First-principles data

N3TaW2 (space group Cm, monoclinic) (in the unit cell of TaNb2N3) was studied in r²SCAN, where its average nearest-neighbour interatomic distance equals 2.214 Å and its ⟨d⟩ from the W site to its 6 NNs equals 2.234 Å.
Within PBEsol, CsF4Y (space group R-3m, rhombohedral) is found to have a lowest optical phonon frequency at Γ (imaginary shown as negative) of 59.46 cm^-1, a direction-averaged optical dielectric constant of 2.421, a static refractive index n(0) averaged over directions of 1.556 and a refractive index difference ne − no of 0.019.
Within WC, V2S5 (vanadium(V) sulfide) (space group Cmmm, orthorhombic) (at 1.5 gigapascals) is found to have a net spin moment of 0.12 μB per atom.
As3BGaIn (space group P3m1, trigonal) was studied in SevenNet-l3i5 (machine-learned potential), where its formation enthalpy equals 0.05 eV per atom.
In experiments on unstrained TaC (Fm-3m), the volume is 11.04 Å³/atom (diffraction). Within PBEsol, B1 tantalum(IV) carbide (uniaxial [111] strain of -2%) is found to have a cell volume per atom of 10.9 Å³/atom.
MgTe2Zn (space group P4/mmm, tetragonal) was studied in PBE, where its bulk elastic modulus equals 49 GPa.
Ba2CaS6W (space group I4/m, tetragonal) ((001) plane strained biaxially by -1%) was studied in PBEsol, where its cell volume per atom equals 23.9 Å³/atom.
beta-Al9Cr3Si was studied in PBE, where its net spin moment equals 0.00 μB per atom.
As measured, AgTi (P4/mmm) has a volume of 17.17 Å³/atom (diffraction). B11 AgTi was studied in PET-OMat-S (machine-learned potential), where its cell volume per atom equals 17.5 Å³/atom.
An isolated sheet of Se4SnZr (under an in-plane biaxial strain of -1.5%) was studied in r²SCAN, where its strain-induced change in total energy equals 5.012 meV/atom and its mean in-plane stress (σxx + σyy)/2 (negative in compression) equals -1.214 N/m.
Experiment gives unstrained BRe3 (Cmcm) a band gap of 0 eV (a metal, no gap). BRe3 (space group Cmcm, orthorhombic) (uniaxial [100] strain of +2%) was studied in r²SCAN, where its theoretical energy gap equals 0.00 eV.
Within PBE, BeIn2P2S (space group P-6m2, hexagonal) (remark: doubtful: the gap is so narrow that the bands may be inverted) is found to have a directional harmonic mean hole mass ⟨1/mh*⟩⁻¹ of 0.363 m0.
Within revPBE, Sr2TiPbO6 (space group P4/mmm) is found to have a theoretical energy gap of 0.23 eV.
Within LDA, GeO4Sn (space group Cmmm, orthorhombic) (uniaxial [100] strain of +4.5%, laterally clamped) is found to have a lowest optical phonon frequency at Γ (imaginary shown as negative) of 131.9 cm^-1.
Nb2Pd3Se8 (space group Pbam, orthorhombic) ((010) plane strained biaxially by -2.4%) was studied in PBE, where its electron band mass equals 0.45 m0.
BrCsI2Pb perovskite (space group P4/mmm, tetragonal) was studied in PBEsol, where its formation enthalpy equals -1.24 eV per atom.